Q: What does an optimally tuned hybrid with spin-orbit coupling give for Sr3B2O6 (space group R-3c)?
A: The theoretical band gap is 7.85 eV.

Task: estimate the r2SCAN+D4 result for W2O3I4 (space group C2/m) (remark: the magnetic order is undecided).
Answer: magnetic moment 0.03 μB/atom

Task: estimate the r2SCAN's bands fitted to HSE06's (with spin-orbit coupling) result for inverse spinel SnZn2O4 (space group Imma).
Answer: band gap of the bands used, in HSE06 with spin-orbit coupling 2.85 eV

Q: What does r2SCANh give for MgLi2GeO4 (space group Pmn2_1)?
A: The theoretical least direct gap is 5.69 eV, the theoretical band gap with spin-orbit coupling is 5.69 eV, the density is 3.41 g/cm³ and the energy above competing phases is -14 meV/atom.
As measured, it has a band gap of 5.47 eV (orthorhombic Pmn2_1, powder, 300 K, diffuse reflectance spectroscopy).

Q: What does r2SCAN meta-GGA give for CoPtO2 (space group R-3m)?
A: The volume is 10.2 Å³/atom.

Task: estimate the Meep, on r2SCAN result for Ga2Cu5Pd (space group Pbam).
Answer: wire-grid extinction ratio at 365 nm 18.4 dB and wire-grid transmittance at 365 nm 62 %

Task: estimate the r2SCAN meta-GGA result for RuMnAs (space group P-62m).
Answer: density 8.66 g/cm³, energy above competing phases -73 meV/atom, cohesive energy 4.52 eV/atom and states at Fermi level 0.20 per eV per atom

Q: What does r2SCAN+rVV10 give for In5SnSb3Te (space group P1)?
A: The least Grüneisen parameter of a zone-centre line above 50 cm⁻¹ is -0.71, the highest zone-centre line's Grüneisen parameter is 1.38, the highest Raman-active line's slope with pressure is 6.27 cm⁻¹ per GPa, the highest zone-centre line's slope with pressure is 6.27 cm⁻¹ per GPa, the highest vibration at Γ, without the longitudinal shift is 193 cm⁻¹ and the bulk modulus under hydrostatic pressure is 42 GPa.

Q: What does anisotropic Eliashberg theory in PBEsol give for NbZrB4 (space group P6/mmm)?
A: The superconducting temperature by anisotropic Eliashberg theory is 0.1 K.

Q: What does HSE06 hybrid DFT give for AlZn2CuSe4 (space group I-42m)?
A: The theoretical least direct gap is 2.30 eV and the theoretical band gap with spin-orbit coupling is 2.23 eV.

Q: What does r2SCAN meta-GGA give for the (111) facet of Hf3Lu4O12 (space group P-1)?
A: The ionization potential is 6.37 eV.

Task: estimate the HSE06 hybrid DFT result for ZrHfSeS5 (space group Pm).
Answer: theoretical least direct gap 1.85 eV

Task: estimate the a thermal average over PBEsol's bands (fitted to HSE06's) result for Al2MgGeN4 (space group Pmn2_1) (carriers: electrons).
Answer: electrons' conductivity mass on HSE06's bands 0.297 mₑ

Task: estimate the r2SCAN meta-GGA result for the (101) facet of AlAg3Mg (space group P2_1/c).
Answer: surface energy 0.92 J/m2

Q: What does r2SCAN meta-GGA give for the (103) surface of MgSn2O3 (space group Pnma)?
A: The surface energy is 0.53 J/m2.

Task: estimate the a photodiode's simulation (drift-diffusion, with HSE06's gap and carriers and r2SCAN+rVV10's spectrum) result for ScSbSe3 (space group R3m).
Answer: photodiode bandwidth 8.93 GHz, bandwidth-efficiency product 8.36 GHz and saturation current density 5651.1 A/cm²